Calculated properties

Crystal; Symmetry; Method; Atomic volume [Å3/atom]; observed
trigonal Cd2STe; P3m1, no. 156; PET-OMAD-S (machine-learned potential); 29.3; -
Al5InSbAs4P; Cm; GGA-PBEsol; 24.1; -
cubic TiSc3N4; Pm-3m, no. 221; PET-OMat-S (machine-learned potential); 11.0; -
cubic HgTe (mercury telluride); F-43m, no. 216; PET-OMat-S (machine-learned potential); 37.1; volume 33.50 Å³/atom (diffraction)
orthorhombic AlInPSb; Pmm2, no. 25; PET-OMat-S (machine-learned potential); 27.5; -
AlSb; R-3m; rev-vdW-DF2; 23.7; AlSb (F-43m): volume 28.86 Å³/atom (diffraction)
Sr4MgZnB4O12; C2/m; GGA-PBE; 11.8; -
monoclinic Sn4Ni3Co3S4; Cm, no. 8; SevenNet-l3i5 (machine-learned potential); 16.4; -
orthorhombic Ga3AlP2As2; Fmm2, no. 42; GGA-PBE; 22.2; -
cubic Cu2Co; Fm-3m, no. 225; MACE-MPA-0 (machine-learned potential); 14.6; -
orthorhombic TaScB2; Pmn21, no. 31; PET-OMat-S (machine-learned potential); 12.1; -
cubic NbTaK2O6; Fm-3m, no. 225; r²SCAN; 12.8; -
rhombohedral NbTaLiNaO6; R3, no. 146; GGA-PBE; 11.8; -
trigonal Nb2TaC3; P-3m1, no. 164; PET-OMAD-S (machine-learned potential); 11.0; -
cubic Al4Ag3CuSc8; Pm-3m, no. 221; SevenNet-l3i5 (machine-learned potential); 20.0; -
rutile GeO2; P42/mnm; GGA-PBE; 9.6; volume 9.23 Å³/atom (diffraction)
orthorhombic ZnLi; Cmmm, no. 65; r²SCAN; 14.3; ZnLi (Fd-3m): volume 15.14 Å³/atom (diffraction)
monoclinic Pb2Ge2TeSe3; Cm, no. 8; PET-MAD-S 1.6 (machine-learned potential); 29.6; -
1T-Sc2CCl2; P-3m1; rVV10; 18.3; -
B2 ScAg; Pm-3m; GGA-PBEsol; 19.3; volume 19.86 Å³/atom (diffraction)
tetragonal ScYN2; P4/nmm, no. 129; PET-MAD-S 1.6+D3(BJ) (machine-learned potential); 13.0; -
cubic NbZrSr2O6; Fm-3m, no. 225; MACE-MPA-0 (machine-learned potential); 14.1; -
hexagonal Y4Sb2S3; P-6m2, no. 187; GGA-PBEsol; 26.5; -
trigonal MgCdTe2; P3m1, no. 156; PET-MAD-S 1.6 (machine-learned potential); 34.5; -
cubic Sn3CaS4; Pm-3m, no. 221; GGA-PBE; 24.5; -
cubic MnFe; Pm-3m, no. 221; r²SCAN; 13.3; -
CaPb3; Pm-3m; GGA-PBE; 30.6; volume 29.25 Å³/atom (diffraction)
Ca4SeO3; Pm-3m; GGA-PBEsol; 17.1; -
monoclinic SnPbRbCsCl6; P2/m, no. 10; GGA-PBEsol; 33.1; -
rhombohedral KO3Br; R3m, no. 160; PET-OMat-S (machine-learned potential); 18.9; volume 16.95 Å³/atom (diffraction)
monoclinic Si4C3Ge; Cm, no. 8; GGA-PBE; 12.8; -
Na5Li3HfO6; R3; GGA-PBEsol; 11.8; -